DFT results

Within SevenNet-l3i5 (machine-learned potential), a neutral oxygen vacancy (next to 2 Ta) in K₃O₉PbTa₂ [No. 164] (30-atom cell, chemical potentials of the pure elements) is found to have a formation energy of 0.67 eV.

Within HSE12, IPdTe [No. 131] (remark: doubtful) is found to have a density of states within about 0.4 eV of the Fermi level of 0.186 states/eV per atom.

CdMgSSe [No. 8] was studied in DFT-LDA, where its hole mass (harmonic mean over directions) equals 0.422 m_e.

Within WC, CuSb₃Ta₂ [No. 115] is found to have a density of states within about 0.4 eV of the Fermi level of 0.529 states/eV per atom.

Within N12, Co₉Fe₂InN₃ [No. 164] is found to have a density of states within about 0.4 eV of the Fermi level of 0.963 states/eV per atom, a spin polarisation near the Fermi level of -60.26 % and a largest spin moment on one atom of 2.984 μB.

Within r2SCAN meta-GGA, a tantalum-on-tin substitution in wurtzite-stannite Cu₂S₄SnZn (1 out of 4) is found to have a lattice constant a of 7.628 Å, a lattice constant b of 6.573 Å, a lattice constant c of 6.290 Å, a mean distance from the doped site to its 4 nearest neighbours of 2.349 Å and a change in volume per atom of -0.582 %.

The (110) facet of ordered Ga₀.₅Al₀.₅Sb [No. 122] (4.3 Å thick film) was studied in DFT-LDA (remark: doubtful: it includes the strain energy of another functional's geometry), where its surface energy equals 0.57 J/m2.

Within r2SCAN meta-GGA, an arsenic-on-sulfur substitution (next to 2 Mn and 1 Ta) in a sheet of Mn₂S₆Ta (1 out of 18) (remark: doubtful: the result may have an error that comes from the set-up or the analysis) is found to have a work function of 5.35 eV.

An indium-on-tin substitution (site 5 of 5) in Ge₃Si₄Sn₅ [No. 6] (1 out of 10) was studied in HSE06 hybrid DFT, where its substitution energy equals 0.22 eV.

Ca5N2Se2 [C2/m] was studied in r2SCAN meta-GGA, where its computed band gap equals 1.68 eV.

Within r2SCAN meta-GGA, NbPdGe [Pnma] is found to have a density of 9.490 g/cm³, a mean distance to the nearest neighbour of 2.545 Å, a lattice constant a of 6.561 Å, a lattice constant b of 3.801 Å, a lattice constant c of 7.634 Å and a mean distance from Pd to its 4 nearest neighbours of 2.490 Å.

Within DFT (PBEsol), K₂Pd₃Te₄ [No. 69] is found to have a shear modulus (Hill average) of 7.15 GPa, a Young's modulus (Hill average) of 19.05 GPa, a Poisson's ratio (Hill average) of 0.333, a longitudinal speed of sound in a polycrystal of 2.219 km/s, a transverse speed of sound in a polycrystal of 1.110 km/s and an elastic Debye temperature of 120.8 K.

ordered In₀.₆Al₀.₄P [No. 8] was studied in r2SCAN+D4, where its computed band gap equals 1.81 eV. In the lab, In0.6Al0.4P (alloy, P63mc) shows a band gap of 2.23 eV (nanostructure, 300 K, photoluminescence).

Within r2SCAN0, a rubidium-on-potassium substitution (6-fold site) in H₆K₃Re [No. 225] (1 out of 12) is found to have a net spin moment of the cell of 8 μB and a largest spin moment on one atom of 2.017 μB.

AgGaP₂SSe₅ [No. 1] was studied in HSE06+D3, where its volume equals 23.6 Å³/atom.

The (110) surface of Pt3Cu [P4/mmm] (9.7 Å film) was studied in r2SCAN meta-GGA, where its work function equals 5.51 eV.

Within r2SCAN meta-GGA, a neutral oxygen vacancy (site 1 of 4) in Ge₃O₈Ti [No. 10] (48 atoms/cell) is found to have a computed widest gap near the Fermi level of 1.101 eV and a computed gap between filled and empty levels of 1.101 eV.

The (010) facet of AuInPd₄ [No. 12] (7.8 Å thick film) was studied in DFT (PBEsol), where its surface energy equals 1.68 J/m2.

The (112̄0) facet of ordered Cs₀.₂Rb₀.₈I [No. 166] (10.4 Å thick film) was studied in r2SCAN meta-GGA, where its surface energy equals 0.18 J/m2.

Within vdW-DF, the (001) facet of ScTeZr [No. 129] (7.9 Å thick film) is found to have a work function of 2.61 eV.

Within SevenNet-l3i5 (machine-learned potential), the (110) facet of ErPd₂Sn [No. 225] (4.7 Å thick film) is found to have a surface energy of 0.69 J/m2.

BiSiTe₃ [No. 162] was studied in HSE06+D3(BJ), where its formation energy equals -0.20 eV/atom.

CaBiBS4 [C2/m] was studied in rVV10, where its formation energy equals -1.00 eV/atom.

Within DFT (PBEsol), the (110) surface of Ga2SiSe [I-42d] (8.0 Å film) is found to have a surface energy of 0.69 J/m2.